Simulation summary

With DFT (PBEsol), we obtain for Y2Co4Si3P [P4mm] (spins ferromagnetic) a net magnetization of 0.07 Bohr magnetons per atom.

Calculations on SrAg2Te2 [P-3m1] with DFT (PBEsol) (remark: doubtful) yield an average high-frequency dielectric constant of 9.733 and a directionally averaged long-wavelength refractive index of 3.120.

With WC, we obtain for LaCoZn3 [Pm-3m] (at 15 GPa) (remark: doubtful) a net magnetization of 0.00 Bohr magnetons per atom.

Calculations on langasite-type La3Ga5SnO14 ((0001) plane strained biaxially by -3%, remaining dimensions unchanged) with PET-OMAD-S (machine-learned potential) yield a strain energy of 21.00 meV/atom and a mean in-plane stress σ_∥ (positive = tensile) of -8.744 GPa.

With r2SCAN meta-GGA, we obtain for niccolite (NiAs) (biaxial ε_∥ = +2.25%, (0001) plane) a softest optical mode frequency at q = 0 (negative if unstable) of 84.97 cm^-1.

With HSE06 hybrid DFT, we obtain for NaLaIn2I6 [R3] an E_f of -1.25 eV/atom.

With OFR2, we obtain for YLuIn2Al4 [P4/mmm] an E_f of -0.41 eV/atom.

With SevenNet-0 (machine-learned potential), we obtain for BaNbP2O8 [P-3m1] ([0001], [1-100] shear strain component = +1.12%) a strain energy of 0.083 meV/atom and a σ_shear of 0.149 GPa.

Calculations on ZrPd4Au4 [I4/mmm] with PET-OMat-S (machine-learned potential) yield a bulk elastic modulus of 147 GPa.

Calculations on ordered HgSn0.5Si0.5As2 [I-42m] with PET-OMat-S (machine-learned potential) yield a stiffness matrix element C44 of 31.49 GPa, a Poisson's ratio (Hill) of 0.326, a polycrystalline longitudinal sound velocity of 3.548 km s⁻¹, a polycrystalline transverse sound velocity of 1.801 km s⁻¹ and a Θ_D (elastic) of 199.1 K.

Calculations on ordered Co3Al2.5Ga1.5 [Pm] with HSE06 hybrid DFT yield a DOS near E_F (about ±0.4 eV) of 0.453 states/eV per atom.

With DFT-LDA, we obtain for CuCoSnSe4 [Imma] (on the lattice of CuCoSnS4) a DOS near E_F (about ±0.4 eV) of 0.299 states/eV per atom.

Calculations on Zr5Al2C3 [R-3m] with DFT (PBEsol) yield an E_f of -0.77 eV/atom.

With DFT (PBEsol), we obtain for MoCrIr6 [P4/mmm] (-4.5% strain along [100], no Poisson relaxation) a net magnetization of 0.21 Bohr magnetons per atom.

Calculations on ordered Mg0.2Cd0.8S0.8Se0.2 [Imm2] with PET-MAD-S 1.6 (machine-learned potential) yield an E_f of -0.98 eV/atom.

With r2SCAN meta-GGA, we obtain for Fe2Ir4Au3 [C2/m] a net magnetization of 0.93 Bohr magnetons per atom.

With DFT (PBE), we obtain for Sc5MnBi3 [P63/mcm] an E_f of -0.40 eV/atom.

With HSE06+D3(BJ), we obtain for Sc2GeAt2 [R-3m] (biaxial ε_∥ = -2%, (0001) plane) (remark: doubtful) a calculated bandgap energy of 0.26 eV.

With DFT (PBEsol), we obtain for BaNb3O8 [P21/m] (on the lattice of BaV3O8) an average nearest-neighbor distance of 1.883 Å and a mean distance between the Nb site and its first-shell neighbors of 1.846 Å.

Calculations on CoNi [Pnma] with r2SCAN meta-GGA yield a net magnetization of 1.30 Bohr magnetons per atom. Experiment gives CoNi (alloy, Fm-3m) a saturation moment per atom of 1.235 μB (magnetic induction).

Calculations on LaPdAl [Pnma] with HSE06 hybrid DFT yield a calculated bandgap energy of 0.00 eV.

Calculations on ordered LaRhSi0.5Ge0.5N [Imma] (P = 7.5 GPa) with DFT (PBEsol) yield a DOS near E_F (about ±0.4 eV) of 0.372 states/eV per atom.

With evGW0@r2SCAN, we obtain for ordered ZnS0.25Se0.75 [Pmm2] a calculated bandgap energy of 2.93 eV.

With rigid-ion Morse (force field), we obtain for ordered Sn0.75Ge0.25O2 [Immm] (biaxial ε_∥ = -2.4%, (001) plane) a volume of 10.9 Å^3/atom.